Calculated properties

Formula  Space group  System  expt.  Theory  Result
Nb2MnRu  Fm-3m  -  -  rMS-RPBEl  mean Fermi velocity ⟨vF⟩ 3.685 10⁵ m/s
Zr2BS MAX phase  -  -  -  HSE06  theoretical bandgap 0.00 eV
2H-TaSe2  P63/mmc  -  volume 21.58 Å³/atom (diffraction)  HSE06+D3(BJ)  average volume per atom 20.7 A^3/atom
HfTa2N  P4/nmm, no. 129  -  -  SCAN+rVV10  formation energy from the elements -0.95 eV/atom
ZrSi5C6  R3  -  -  r2SCAN  average volume per atom 11.2 A^3/atom
Ba2CdSbO6  Fm-3m, no. 225  -  -  HSE06  theoretical bandgap 0.00 eV
ZrV2N3  R32, no. 155  -  -  PBEsol+DMFT  largest persistent d-electron local moment in the paramagnet 0.746 μB; largest instantaneous d-electron local moment 1.806 μB; quasiparticle mass enhancement factor m*/mb 1.538
hexagonal BaBr2  P-62m  +3% uniaxial strain along [1-100], other dimensions held  -  HSE06  theoretical bandgap 4.94 eV